Calculated properties

With DFT (r2SCAN), we obtain for CaCu5-type Cu₅La [P6/mmm] a V/N of 16 Å3/atom.
With DFT (PBEsol), we obtain for NaCl-type HfC a V/N of 12 Å3/atom.
Calculations on delta-GaSe with PBEsol+D3(BJ) yield a V/N of 23 Å3/atom. Experiment gives GaSe (P63mc) a volume of 24.41 Å³/atom (diffraction).
Calculations on GeSc₂Se₂Te₂ [Imm2] with PET-OMAD-S (machine-learned potential) yield a V/N of 25 Å3/atom.
With PET-MAD-S 1.6 (machine-learned potential), we obtain for ordered PdTe₀.₅S₁.₅ [Pc] (remark: doubtful: it relaxed to a cell whose proportions differ from the given one's by over 8%) a V/N of 22 Å3/atom.
Calculations on TiSiO₄ [Cmmm] with DFT (r2SCAN) yield a V/N of 9 Å3/atom.
With PET-OMAD-S (machine-learned potential), we obtain for Ag₂RbI₃ [Cmcm] a V/N of 37 Å3/atom.
With DFT (PBEsol), we obtain for B1 LaAs a V/N of 29 Å3/atom. Measurements on it find a volume of 28.72 Å³/atom (diffraction).
Calculations on In2GaSb3 [Cc] with DFT (r2SCAN) yield a V/N of 33 Å3/atom.
With MACE-MPA-0 (machine-learned potential), we obtain for monoclinic Na₂CO₃ a V/N of 12 Å3/atom. Experimentally, Na2CO3 (C2/m) has a volume of 11.52 Å³/atom (diffraction).
With RPBE, we obtain for ZB InP a V/N of 27 Å3/atom. In the lab, it shows a volume of 25.03 Å³/atom (diffraction).
With DFT-LDA, we obtain for Zr₁₀SiAsSb₆ [P3̄1m] a V/N of 20 Å3/atom.
With DFT (r2SCAN), we obtain for LiF [Fm3̄m] a V/N of 8 Å3/atom. Measurements on it find a volume of 8.17 Å³/atom (diffraction).
Calculations on ordered PbS₀.₅Se₀.₅ [R3̄m] with DFT (PBE) yield a V/N of 28 Å3/atom.
Calculations on zincblende InSb [F4̄3m] with DFT-LDA yield a V/N of 33 Å3/atom. Measurements on InSb (F-43m) find a volume of 34.12 Å³/atom (diffraction).
Calculations on L12 Pt₃Ag with DFT (PBE) yield a V/N of 16 Å3/atom. In the lab, it shows a volume of 14.83 Å³/atom (diffraction).
Calculations on W₅Ti [Cmmm] with DFT (PBE) yield a V/N of 16 Å3/atom.
With DFT (r2SCAN), we obtain for tiemannite (HgSe) a V/N of 30 Å3/atom. Experimentally, it has a volume of 27.98 Å³/atom (diffraction).
With DFT (PBEsol), we obtain for FeCoNi [Imm2] a V/N of 11 Å3/atom.
With PBE+D3(BJ), we obtain for Rb2CdI2Cl2 [I4/mmm] a V/N of 36 Å3/atom.
Calculations on ZnSO₄ [I4̄] with DFT (PBE) yield a V/N of 16 Å3/atom. In the lab, ZnSO4 (Pnma) shows a volume of 11.48 Å³/atom (diffraction).
With MACE-MPA-0 (machine-learned potential), we obtain for LiAgBiNbO6 [R3] a V/N of 13 Å3/atom.
With DFT (PBE), we obtain for AlGaNAs [R3m] a V/N of 17 Å3/atom.
Calculations on ordered ZnSe₀.₇₅S₀.₂₅ [P4̄3m] with DFT (PBEsol) yield a V/N of 22 Å3/atom.
Calculations on Li [Im3̄m] with DFT (PBE) yield a V/N of 20 Å3/atom. In the lab, it shows a volume of 21.61 Å³/atom (293 K, diffraction).
With LAK, we obtain for ordered InP₀.₇₅Sb₀.₂₅ [P4̄3m] a V/N of 29 Å3/atom.
With WC, we obtain for Al₂InScO₆ [R3] a V/N of 10 Å3/atom.
Calculations on AlScSe₃ [P3m1] with DFT-LDA yield a V/N of 23 Å3/atom.
Calculations on Ta₂ScYO₈ [P2] with DFT-LDA yield a V/N of 11 Å3/atom.
Calculations on Ca3BN3 [P4/mmm] with DFT (PBEsol) yield a V/N of 14 Å3/atom. In the lab, it shows a volume of 14.78 Å³/atom (diffraction).
With DFT (PBE), we obtain for VTiO₄ [I4̄m2] a V/N of 11 Å3/atom.
Calculations on ordered Mg₀.₂₅Zn₀.₇₅S₀.₇₅Te₀.₂₅ [Amm2] with MACE-MPA-0 (machine-learned potential) yield a V/N of 23 Å3/atom.